| Compound | Symmetry | Case | Method | Result | expt. |
|---|---|---|---|---|---|
| sodium bismuth titanate | I4mm, tetragonal | - | r2SCAN meta-GGA | net magnetic moment μ 0.0 μB/atom | - |
| UO3 | Pmmm | - | r2SCAN meta-GGA | average volume per atom 18 Å³ per atom | UO3 (Pm-3m): volume = 17.82 Å³/atom (diffraction) |
| sodium palladium aluminum oxide NaPd2AlO6 | C2/m, monoclinic | - | r2SCAN+rVV10 | crystallographic density Dx 4.81 g/cc; cohesive energy (E_coh) 4.56 eV/atom | - |
| cesium ruthenium oxide CsRuO3 | P-6m2, hexagonal | - | r2SCAN meta-GGA | largest local moment 1.05 μ_B; saturation magnetization 0.00 T; energy advantage of parallel spin alignment over the best alternative arrangement -149 meV per magnetic atom | - |
| titanium vanadium sulfide TiVS2 | P-3m1, trigonal | - | DFT (PBE) | largest local moment 0.81 μ_B; saturation magnetization 0.00 T; abs((N_↑ − N_↓)/(N_↑ + N_↓)) at EF 0.0 %; energy advantage of parallel spin alignment over the best alternative arrangement -10 meV per magnetic atom | - |
| EuInBS4 | Ama2, orthorhombic | - | r2SCAN+U, with Eu²⁺ and U = 5 eV | bottom of the unoccupied 4f states (r2SCAN+U) 10.8 eV; energy position of the topmost occupied 4f state from r²SCAN+U 0.5 eV | - |
| lithium oxide | P63mc, hexagonal | - | HSE06 hybrid DFT | computed VBM–CBM gap 6.8 eV | Li2O (Fm-3m): band gap = 8.0 eV (single crystal) |
| Mn5SiB2 | I4/mcm, tetragonal | - | r2SCAN meta-GGA | average volume per atom 10 Å³ per atom | - |
| Lu-Ag-In compound Lu2Ag2In | P4/mbm, tetragonal | - | DFT (PBE) | crystallographic density Dx 9.78 g/cc; decomposition energy ΔEd (compound minus competing phases) 12 meV per atom; cohesive energy (E_coh) 3.49 eV/atom; D(EF) 0.67 per eV per atom | - |
| lanthanum molybdenum nitride LaMoN3 | R3c, rhombohedral | - | r2SCAN+rVV10 | formation enthalpy -1.2 eV/atom | - |
| Cu2IBr | I-42d | - | r2SCAN+rVV10 | average volume per atom 24 Å³ per atom | - |
| Na2PbHfSi2O8 | P-3m1, trigonal | - | HSE06 hybrid DFT | net magnetic moment μ 0.0 μB/atom | - |
| aluminum chromium sulfide AlCr5S8 | F-43m, cubic | - | r2SCAN meta-GGA | largest local moment 3.40 μ_B; saturation magnetization 0.78 T; energy advantage of parallel spin alignment over the best alternative arrangement 56 meV per magnetic atom | - |
| lithium metasilicate | C2/m, monoclinic | gap: HSE06, wavelength: 157, thickness: 500 | r2SCAN with independent particles and HSE06's gap | IPA optical dielectric constant 2.84 | - |
| KAlSiS4 | I222, orthorhombic | - | PBE0 | PBE0 band gap 5.42 eV | - |
| tantalum iridium silicide TaIrSi | F-43m, cubic | compare: structure | RPBE | volume calculated with the RPBE functional 17.77 Å³ per atom; ΔEf (RPBE) -0.729 eV/atom | TaIrSi (Pnma): volume = 14.64 Å³/atom (diffraction) |